Simulation summary

| compound | space group | system | method | remark | result | measured |
|---|---|---|---|---|---|---|
| VNb | No. 65 | +0.75% [100]/[001] shear strain | PBEsol | without LO-TO splitting | top zone-centre optical mode 228 cm⁻¹ | - |
| ZnMnO2 | No. 1 | - | r2SCAN+rVV10 | - | largest on-site spin moment 3.924 μ_B | - |
| Pb2SiGe3 | Cm | - | rSCAN | - | DOS within ~0.2 eV of EF 0.069 states/eV per atom | - |
| ScCuCs2Cl6 | No. 164 | - | PBE+U | - | atomic volume 29.8 Å³/atom | - |
| Cu7AuO4 | No. 10 | - | B3LYP | - | computed minimum direct band gap 2.229 eV | - |
| hexagonal lanthanum bromide | - | (0001) biaxial strain, ε∥ = +2.4%, ε⊥ = 0 | HSE06 | - | computed electronic band gap 4.57 eV | unstrained LaBr3 (P63/m): band gap 5.9 eV |
| tetragonal lanthanum vanadate | - | (100) in-plane biaxial strain of +1% | PBE | - | c-axis lattice parameter 6.631 Å; ρ_calc 4.465 g/cm³; average nearest-neighbor distance 1.855 Å; min. V–1NN distance 1.729 Å; longest V bond length in the first coordination shell 1.733 Å; strain perpendicular to the (100) plane -0.597 % | unstrained LaVO4 (I41/amd): a = 7.458, c = 6.542 Å (X-ray diffraction) |
| Mo2SeS3 | - | sheet, -1.6% biaxial strain in its plane | Stillinger-Weber (force field) | without LO-TO splitting | top zone-centre optical mode 497 cm⁻¹ | - |
| Mn3AlC | Pm-3m | at 10 GPa | r2SCAN | - | net magnetic moment μ 1.72 μ_B/atom | Mn3AlC (cubic perovskite, Pm-3m) at ambient pressure: saturation moment per atom 0.75 μB |
| MnPO3 | - | two-dimensional (2D) nanosheet | PBE | not the ground state | average in-plane Young's modulus Y2D 65.81 N/m | - |
| CoPb2TeO6 | Fm-3m | - | SevenNet-l3i5 (machine-learned potential) | not the ground state | atomic volume 13.3 Å³/atom | volume 12.82 Å³/atom (diffraction) |
| As2FeAlO6 | No. 160 | - | PBEsol | - | electron effective mass 2.91 m₀ | - |
| quaternary Heusler AlCoMnV | - | - | SevenNet-0 (machine-learned potential) | - | longitudinal sound velocity vl (polycrystalline) 5.591 km/s; aggregate shear-wave velocity VS 1.974 km/s; θD from elastic constants 290.4 K | - |
| Al4Ba | No. 139 | (001) in-plane biaxial strain of +4.5% | PET-MAD-S 1.6 (machine-learned potential) | - | lowest zone-center optical phonon frequency (negative if imaginary) 92.06 cm⁻¹ | - |
| ZrTaN2 | P-6 | - | SevenNet-l3i5 (machine-learned potential) | - | lowest zone-center optical phonon frequency (negative if imaginary) 110.7 cm⁻¹ | - |
| In3As2Sb | No. 119 | - | B3LYP | - | computed minimum direct band gap 0.456 eV | - |